Calculated properties

As measured, Mn2P (P-62m) has an ordered moment of 0.84 μB (for Mn, the largest, on two thirds of the pyramidal Mn, by neutron diffraction, on a polycrystal). DFT (r2SCAN) predicts that Fe2P-type Mn$_2$P [P$\bar{6}$2m, #189] (remark: the magnetic order is undecided) has a largest atomic magnetic moment of 3.47 Bohr magnetons, a saturation magnetic polarisation J$_s$ of 1.29 T, an absolute DOS spin polarization at E$_F$ of 33 % and an energy gain of the FM state over the most stable alternative spin configuration of -26 meV per magnetic atom. DFT (r2SCAN) predicts that GaCdCuAgS$_4$ [I$\bar{4}$, #82] (remark: the magnetic order is undecided) has a largest atomic magnetic moment of 0.23 Bohr magnetons, a saturation magnetic polarisation J$_s$ of 0.05 T, an absolute DOS spin polarization at E$_F$ of 44 % and an energy gain of the FM state over the most stable alternative spin configuration of 0.0 meV per magnetic atom. DFT (r2SCAN) gives intermetallic NiPt$_6$Al [P4/mmm, #123] a largest atomic magnetic moment of 1.01 Bohr magnetons, a saturation magnetic polarisation J$_s$ of 0.19 T, an absolute DOS spin polarization at E$_F$ of 35 % and an energy gain of the FM state over the most stable alternative spin configuration of 15 meV per magnetic atom. r2SCAN+U gives the nickel scandium oxide Ni$_6$Sc$_2$O$_9$ [P$\bar{3}$1m, #162] a largest atomic magnetic moment of 1.66 Bohr magnetons, a saturation magnetic polarisation J$_s$ of 0.00 T and an energy gain of the FM state over the most stable alternative spin configuration of -54 meV per magnetic atom. DFT (r2SCAN) predicts that Ba4IrO7 [Pc] has a largest atomic magnetic moment of 1.15 Bohr magnetons, a saturation magnetic polarisation J$_s$ of 0.00 T and an energy gain of the FM state over the most stable alternative spin configuration of -11 meV per magnetic atom. r2SCAN+rVV10 predicts that rhombohedral Pb13TcS14 [R-3] (remark: the magnetic order is undecided) has a largest atomic magnetic moment of 1.46 Bohr magnetons, a saturation magnetic polarisation J$_s$ of 0.04 T, an absolute DOS spin polarization at E$_F$ of 2 % and an energy gain of the FM state over the most stable alternative spin configuration of 0.0 meV per magnetic atom. DFT (r2SCAN) predicts that the sodium barium cobalt nitride NaBa$_2$CoN$_3$ [P2$_1$/m, #11] has a largest atomic magnetic moment of 1.42 Bohr magnetons, a saturation magnetic polarisation J$_s$ of 0.00 T and an energy gain of the FM state over the most stable alternative spin configuration of -33 meV per magnetic atom. DFT (r2SCAN) predicts that the barium chromium oxide Ba$_3$CrO$_5$ [P4/mmm, #123] has a largest atomic magnetic moment of 1.65 Bohr magnetons and a saturation magnetic polarisation J$_s$ of 0.00 T. hybrid DFT (HSE06) gives the chromium rhodium oxide CrRhO$_3$ [R$\bar{3}$, #148] a largest atomic magnetic moment of 2.43 Bohr magnetons, a saturation magnetic polarisation J$_s$ of 0.00 T and an energy gain of the FM state over the most stable alternative spin configuration of -22 meV per magnetic atom. SCAN gives the titanium vanadium oxide Ti$_3$VO$_6$ [R3, #146] a largest atomic magnetic moment of 1.84 Bohr magnetons, a saturation magnetic polarisation J$_s$ of 0.11 T, an absolute DOS spin polarization at E$_F$ of 100 % and an energy gain of the FM state over the most stable alternative spin configuration of 68 meV per magnetic atom. DFT (r2SCAN) predicts that the titanium cobalt germanide Ti$_{47}$CoGe$_{48}$ [Pm, #6] (remark: the magnetic order is undecided) has a largest atomic magnetic moment of 1.59 Bohr magnetons, a saturation magnetic polarisation J$_s$ of 0.02 T and an absolute DOS spin polarization at E$_F$ of 3 %. DFT (r2SCAN) gives WFe42Ge13As2 [I4mm] (remark: the magnetic order is undecided) a largest atomic magnetic moment of 2.81 Bohr magnetons, a saturation magnetic polarisation J$_s$ of 1.75 T, an absolute DOS spin polarization at E$_F$ of 4 % and an energy gain of the FM state over the most stable alternative spin configuration of 0.0 meV per magnetic atom. r2SCAN+U gives KBa14GdNi16O32 [Pm] (remark: the magnetic order is undecided) a largest atomic magnetic moment of 6.87 Bohr magnetons, a saturation magnetic polarisation J$_s$ of 0.08 T and an energy gain of the FM state over the most stable alternative spin configuration of 0.0 meV per magnetic atom. DFT (r2SCAN) gives intermetallic Y$_9$Co$_8$Ga$_2$Al$_5$ [Pm, #6] a largest atomic magnetic moment of 1.41 Bohr magnetons, a saturation magnetic polarisation J$_s$ of 0.00 T and an absolute DOS spin polarization at E$_F$ of 11 %. DFT (r2SCAN) predicts that the gadolinium vanadium oxide Gd$_8$V$_7$O$_{24}$ [P$\bar{1}$, #2] has a largest atomic magnetic moment of 6.85 Bohr magnetons, a saturation magnetic polarisation J$_s$ of 1.16 T and an energy gain of the FM state over the most stable alternative spin configuration of -17 meV per magnetic atom. DFT (r2SCAN) gives the iron gallium antimonide Fe$_3$GaSb [P$\bar{6}$m2, #187] a largest atomic magnetic moment of 2.71 Bohr magnetons, a saturation magnetic polarisation J$_s$ of 1.11 T, an absolute DOS spin polarization at E$_F$ of 39 % and an energy gain of the FM state over the most stable alternative spin configuration of 45.8 meV per magnetic atom. r2SCAN+rVV10 gives the bismuth iron sulfide BiFeS$_3$ [Pcca, #54] a largest atomic magnetic moment of 3.42 Bohr magnetons, a saturation magnetic polarisation J$_s$ of 0.00 T and an energy gain of the FM state over the most stable alternative spin configuration of -295 meV per magnetic atom. DFT (r2SCAN) predicts that the titanium silver carbide Ti$_2$AgC [R$\bar{3}$m, #166] (remark: the magnetic order is undecided) has a largest atomic magnetic moment of 0.12 Bohr magnetons, a saturation magnetic polarisation J$_s$ of 0.12 T, an absolute DOS spin polarization at E$_F$ of 25 % and an energy gain of the FM state over the most stable alternative spin configuration of 2.8 meV per magnetic atom. r2SCAN+rVV10 predicts that Ir$_3$Ru$_2$Ba$_6$CsO$_{18}$ [C2/m, #12] has a largest atomic magnetic moment of 1.31 Bohr magnetons and a saturation magnetic polarisation J$_s$ of 0.05 T. r2SCAN+U gives RbBa$_{23}$Co$_7$O$_{40}$N [Pm, #6] (remark: the magnetic order is undecided) a largest atomic magnetic moment of 2.95 Bohr magnetons, a saturation magnetic polarisation J$_s$ of 0.05 T and an energy gain of the FM state over the most stable alternative spin configuration of -1 meV per magnetic atom. r2SCAN+U gives GeMoO4 [P21212] a largest atomic magnetic moment of 1.03 Bohr magnetons, a saturation magnetic polarisation J$_s$ of 0.00 T and an energy gain of the FM state over the most stable alternative spin configuration of -65.7 meV per magnetic atom. r2SCAN+U gives Ca7Cu8NiO16 [Amm2] a largest atomic magnetic moment of 1.69 Bohr magnetons and an energy gain of the FM state over the most stable alternative spin configuration of -64 meV per magnetic atom. DFT (PBEsol) gives FeNb2O3 [P4/mmm] a largest atomic magnetic moment of 2.47 Bohr magnetons, a saturation magnetic polarisation J$_s$ of 0.00 T, an absolute DOS spin polarization at E$_F$ of 0.00 % and an energy gain of the FM state over the most stable alternative spin configuration of -69 meV per magnetic atom. r2SCAN+U+rVV10 predicts that Cu3Mg(OH)6Cl2 [P-3m1] (remark: the magnetic order is undecided) has a largest atomic magnetic moment of 0.72 Bohr magnetons, a saturation magnetic polarisation J$_s$ of 0.18 T and an energy gain of the FM state over the most stable alternative spin configuration of 0.0 meV per magnetic atom.